DFT results

formula	space group	method	remark	formation energy [eV per atom]	experiment
HgNaF₃	R3c	PET-MAD-S 1.6 (machine-learned potential)	-	-2.1	-
W₂Nb₂Ti₃N₇	P3m1	PBEsol	-	-1.3	-
AlCu₈	I4/mmm	r2SCAN	-	-0.1	-
NiPdPtCo	I4̄m2	PBEsol	-	0.0	-
AlGa₃N₂P₂	R3m	vdW-DF3-opt2	doubtful: it includes the strain energy of another functional's geometry	-0.3	-
Hf₃C₂N	P3̄m1	HSE06	doubtful: it includes the strain energy of another functional's geometry	-1.4	-
TaYO₄	Pmn2₁	HSE06	-	-3.2	TaYO4 (M' monoclinic, P2/c): formation enthalpy -2067 kJ/mol (powder, 298 K, oxide melt solution calorimetry with literature oxide enthalpies)
ZnSnTe₂	P6₃mc	PBEsol+D3(BJ)	-	-0.1	-
MnBa₂Si₃	Fmmm	LDA	doubtful: it includes the strain energy of another functional's geometry	-0.2	-
RbKCs₂Te₆	Cm	r2SCAN	-	-0.9	-
CoNbP	P6̄2m	PBEsol	-	-0.9	-
AuPd₃P₈	R3̄	r2SCAN	-	-0.3	-
GaRh₂La₂	Cmce	PET-OMat-S (machine-learned potential)	-	-0.8	-
Ti₂HfO	Cmmm	r2SCAN	-	-1.6	-
Al₃CoRhRu	P3m1	PBEsol	-	-0.8	-
Al₂MgSe₄	R3̄m	LDA	-	-1.0	-